| compound | symmetry | system | method | mean atomic volume [Å³ per atom] | experiment |
|---|---|---|---|---|---|
| trigonal MgHg5SeTe5 | #156 | - | PET-OMat-S (machine-learned potential) | 35 | - |
| Mn2FeAs | F-43m | -0.5% uniaxial strain along [111] | SevenNet-0 (machine-learned potential) | 12 | - |
| trigonal Pt3CuAl2 | #156 | - | PBEsol | 14 | - |
| C16H6F4N2O2 | P21/c | at 4 GPa | r²SCAN+D3(BJ)-ATM | 9 | C16H6F4N2O2 (P21/c) at ambient pressure: volume 10.29 Å³/atom (100 K, diffraction) |